monoclinic Nb1 S4 Sc1 (C2/m) by PBEsol (remark: doubtful) → mean electronic relative permittivity 12.49, long-wavelength refractive index (mean over directions) 3.534
tetragonal Al3 Ge3 Ni4 Pt2 (I4/mmm) by HSE06 → calculated band gap 0.00 eV
ZnGePAs (Cm) by SG4 → density of states within about 0.4 eV of the Fermi level 0.100 states/eV per atom
tetragonal Ag1 Ga3 P2 Se2 (P-4m2) by PBEsol (remark: doubtful) → mean lattice thermal conductivity at 300 K 2.490 W/(m K), lattice thermal conductivity across the c axis at 300 K 3.206 W/(m K), lattice thermal conductivity along the c axis at 300 K 1.058 W/(m K), mean lattice thermal conductivity at 300 K with a single isotope of each element 2.518 W/(m K)
ZrTiGeS6 (P3m1) by HSE06+D3(BJ) (remark: without LO-TO splitting) → top optical phonon 416 cm-1
monoclinic Ag2 O2 Pb1 (C2/c) by r²SCAN → energy of formation -0.64 eV/atom
trigonal B1 In3 N2 P2 (P3m1) by MACE-MPA-0 (machine-learned potential) (remark: without LO-TO splitting) → top optical phonon 715 cm-1
1T-PdSe<sub>2</sub> by r2SCAN+rVV10 → volume 19.9 Å³/atom; vs expt.: PdSe2 (Pbca): volume 21.20 Å³/atom (diffraction)